Simulation summary

compound & symmetry & system & method & remark & result & expt. \\
\hline
YSc$_2$AlN$_4$ & R-3m & biaxial ε$_∥$ = +1.6%, (10-10) plane & M06-SX & - & calculated lowest direct band-gap energy E$_{dir}$ 2.583 eV & - \\
RbLiCdS2 & P3m1 & - & PBEsol+D3(BJ) & - & calculated energy band gap 1.39 eV & - \\
ZrAuCl$_6$ & P-1 & biaxial ε$_∥$ = -3%, (010) plane & r²SCAN+D3(BJ)-ATM & - & volume per atom 24.5 Å^3/atom & - \\
LaCu$_2$Si & R-3m & - & HSE06 & - & Debye temperature Θ$_D$ from the average sound velocity 315.8 K & - \\
Ti$_5$Pt$_3$ & Im-3m & keeping the Ti$_5$Rh$_3$ lattice & TM & - & D(E) averaged from about 0.2 eV below to about 0.2 eV above E$_F$ 0.861 states/eV per atom & - \\
SnBrI$_3$ & P2$_1$ & - & HSE06+D3(BJ) & - & heat of formation -0.82 eV/atom & - \\
cadmium cyanamide & C2/m & - & PET-OMAD-S (machine-learned potential) & - & arithmetic mean of the Voigt and Reuss shear moduli 21.48 GPa; modulus of elasticity (Hill average) 59.81 GPa; Voigt-Reuss-Hill Poisson ratio ν$_{VRH}$ 0.392; polycrystalline longitudinal sound velocity 4.998 km/s; shear sound speed (polycrystalline) 2.105 km/s; Debye temperature Θ$_D$ from the average sound velocity 301.0 K & - \\
WOCl4 & I4 & -1% biaxial strain in the (001) plane & HSEsol & - & calculated lowest direct band-gap energy E$_{dir}$ 2.926 eV & - \\
Ag$_6$Au$_2$TeSe$_3$ & R3 & - & r2SCAN & - & maximum zone-centre phonon frequency ω$_{max}$ of the modelled cell 215.8 cm-1; mixing energy relative to Ag$_3$AuSe$_2$ and Ag$_3$AuTe$_2$ in the R32 structure 1.351 meV/atom & - \\
Al6LuY & P-6m2 & - & PET-OMat-S (machine-learned potential) & - & volume per atom 19.3 Å^3/atom & - \\
otavite (cadmium carbonate) & - & 6 GPa & PBEsol & - & K$_0$ 131 GPa & CdCO3 (calcite structure, R-3c): bulk modulus = 97 GPa (powder, 300 K, high-pressure energy-dispersive XRD) \\
NaSr$_2$LaTe$_4$ & P2/m & - & PET-OMAD-S (machine-learned potential) & - & K$_0$ 33 GPa & - \\
Ta$_2$AgPt$_5$ & P4/mmm & - & PBEsol & - & K$_0$ 275 GPa & - \\
Ta$_3$Mo & P4/mmm & - & HSEsol & - & D(E) averaged from about 0.4 eV below to about 0.4 eV above E$_F$ 0.909 states/eV per atom & - \\
Ra$_2$ZnTeO$_6$ & Fm-3m & - & HSE06 & without LO-TO splitting & highest-frequency Γ mode without LO–TO splitting 695 cm-1 & - \\
LiZrRuBi & F-43m & - & PET-OMAD-S (machine-learned potential) & - & K$_0$ 121 GPa & - \\